Simulation summary

LiCuPbN2 (P-4m2) (at 4 GPa) was studied in DFT-LDA (remark: doubtful), where its density of states N(E) averaged over approximately E<sub>F</sub> ± 0.2 eV equals 0.106 states/eV per atom. body-centered cubic vanadium was studied in DFT (PBEsol), where its density of states N(E) averaged over approximately E<sub>F</sub> ± 0.2 eV equals 1.732 states/eV per atom, its mean Fermi velocity ⟨v<sub>F</sub>⟩ equals 4.037 10⁵ m/s, its ħω_p (directional average) equals 8.316 eV and its product of resistivity and electron mean free path, averaged over directions equals 3.405 10⁻¹⁶ Ω m². In experiments on V (Im-3m), the plasma energy is 4.9 eV (295 K, Drude fit). Within DFT (r2SCAN), Al<sub>2</sub>Ni (I4/mmm, tetragonal) ((001) biaxial strain, ε = +0.5%) is found to have a density of states N(E) averaged over approximately E<sub>F</sub> ± 0.2 eV of 0.255 states/eV per atom and a mean Fermi velocity ⟨v<sub>F</sub>⟩ of 8.038 10⁵ m/s. tungsten phosphide (WP) (P-6m2, hexagonal) ((0001) biaxial strain, ε = -1.5%) was studied in WC, where its density of states N(E) averaged over approximately E<sub>F</sub> ± 0.2 eV equals 0.357 states/eV per atom, its mean Fermi velocity ⟨v<sub>F</sub>⟩ equals 7.213 10⁵ m/s, its strain energy E<sub>s</sub> equals 9.014 meV atom⁻¹ and its direction-averaged in-plane stress σ<sub>ip</sub> (positive for tension) equals -6.455 GPa. Within DFT (r2SCAN), silicon carbide (SiC) (P6<sub>3</sub>/mmc, hexagonal) is found to have a density of states N(E) averaged over approximately E<sub>F</sub> ± 0.2 eV of 0.080 states/eV per atom and a ΔE (vs. P63mc phase) of 864.5 meV atom⁻¹. BiInCu<sub>3</sub>Pd (P-6m2, hexagonal) (under 8 GPa) was studied in DFT (r2SCAN) (remark: doubtful), where its density of states N(E) averaged over approximately E<sub>F</sub> ± 0.2 eV equals 0.312 states/eV per atom. Within DFT (PBE), Mo (Im-3m) is found to have a density of states N(E) averaged over approximately E<sub>F</sub> ± 0.2 eV of 0.629 states/eV per atom, a mean Fermi velocity ⟨v<sub>F</sub>⟩ of 7.770 10⁵ m/s, a ħω_p (directional average) of 8.557 eV and a product of resistivity and electron mean free path, averaged over directions of 6.050 10⁻¹⁶ Ω m². Measurements on it find a plasma energy of 7.2 eV (295 K, Drude fit). Measurements on Mo (Im-3m) find a product of resistivity and mean free path of 6.2 10⁻¹⁶ Ω m² (film, 295 K, by Fuchs' model, Fuchs-Sondheimer fit of resistivity against thickness). VTaN<sub>2</sub> (P-3m1, trigonal) was studied in LAK, where its density of states N(E) averaged over approximately E<sub>F</sub> ± 0.2 eV equals 0.402 states/eV per atom and its mean Fermi velocity ⟨v<sub>F</sub>⟩ equals 2.855 10⁵ m/s. NaCl-type zinc telluride was studied in PBEsol+SOC, where its density of states N(E) averaged over approximately E<sub>F</sub> ± 0.2 eV equals 0.522 states/eV per atom and its mean Fermi velocity ⟨v<sub>F</sub>⟩ equals 6.063 10⁵ m/s. Within rev-vdW-DF2, GaB<sub>3</sub>N<sub>2</sub>As<sub>2</sub> (R3m, rhombohedral) is found to have a density of states N(E) averaged over approximately E<sub>F</sub> ± 0.2 eV of 0.028 states/eV per atom. Within DFT (PBEsol), Mg4CuS5 (I4/mmm) is found to have a density of states N(E) averaged over approximately E<sub>F</sub> ± 0.2 eV of 0.312 states/eV per atom. MoWTaP<sub>3</sub> (Amm2, orthorhombic) was studied in rVV10, where its density of states N(E) averaged over approximately E<sub>F</sub> ± 0.2 eV equals 0.462 states/eV per atom.